When HgSe (Pm-3n) is calculated with r²SCAN+rVV10, the volume is 36.2 Å³/atom. In experiments on HgSe (F-43m), the volume is 28.07 Å³/atom (diffraction). We ran DFT-r2SCAN on Fe<sub>4</sub>Ni<sub>5</sub> (I4/mmm) and found that its volume is 11.2 Å³/atom. When Mn<sub>4</sub>Pd<sub>5</sub>In (Pmmm) is calculated with DFT-r2SCAN, the volume is 15.3 Å³/atom. We ran r²SCAN+U on Zn<sub>2</sub>Mn<sub>9</sub>O<sub>13</sub> (P-1) and found that its volume is 11.6 Å³/atom. We ran DFT-r2SCAN on Pt<sub>2</sub>Zn<sub>3</sub> (Fdd2) and found that its volume is 14.3 Å³/atom. When CaFeAs2O7 (P21/c) is calculated with r²SCAN+U, the volume is 13.5 Å³/atom. When AgZrBr6 (C2/m) is calculated with r²SCAN+rVV10, the volume is 29.8 Å³/atom. We ran DFT-r2SCAN on Mo3Cr4 (I4/mmm) and found that its volume is 14.0 Å³/atom.